* nickel gold fluoride NiAu2F8 (C2/m): rVV10 atomic volume 13.9 Å^3/atom; vs expt.: NiAu2F8 (P21/c): volume 13.70 Å³/atom (diffraction)
* cadmium zinc sulfide CdZn4S5 (R3m): r2SCAN meta-GGA atomic volume 20.6 Å^3/atom
* ScPtSn (F-43m): MS-PBEl atomic volume 21.7 Å^3/atom; vs expt.: ScPtSn (P-62c): volume 19.13 Å³/atom (diffraction)
* intermetallic Au2Cu3 (I4/mmm), under 3 GPa pressure: DFT-LDA atomic volume 13.0 Å^3/atom
* NaMnCl3 (R-3): HISS atomic volume 23.6 Å^3/atom; vs expt.: volume 23.36 Å³/atom (diffraction)
* K2NiF4-type dibarium stannate, -1.6% equibiaxial strain in (001): TM atomic volume 16.2 Å^3/atom; vs expt.: unstrained Ba2SnO4 (I4/mmm): volume 16.17 Å³/atom (diffraction)
* barium strontium tin oxide BaSr2SnO (P4/mmm): MACE-MPA-0 (machine-learned potential) atomic volume 29.6 Å^3/atom
* intermetallic ZrAu4Zn3 (P4/mmm): r2SCAN+SOC atomic volume 16.7 Å^3/atom
* intermetallic RuNiMgGa (F-43m): DFT (PBEsol) atomic volume 13.1 Å^3/atom
* Sr2N2Cl (C2/c), -3% biaxial strain in the (001) plane: MACE-MPA-0 (machine-learned potential) atomic volume 19.9 Å^3/atom
* double perovskite Ba2YSbO6: SevenNet-l3i5+D3(BJ) (machine-learned potential) atomic volume 15.2 Å^3/atom
* lanthanum nickel aluminum germanide LaNiAl4Ge2 (R-3m), +1% equibiaxial strain in (0001): r2SCAN meta-GGA atomic volume 19.8 Å^3/atom
* 4H-carborundum: PBEsol+D3(BJ) atomic volume 10.2 Å^3/atom; vs expt.: SiC (R3m): volume 10.33 Å³/atom (diffraction)
* Be4S3O (P-43m): HSE06 hybrid DFT atomic volume 12.1 Å^3/atom
* Na2PbGeSe4 (Cm), +1.5% equibiaxial strain in (010): HSE06 hybrid DFT atomic volume 25.9 Å^3/atom
* BaPdO3 (Pm-3m): DFT (PBEsol) atomic volume 13.1 Å^3/atom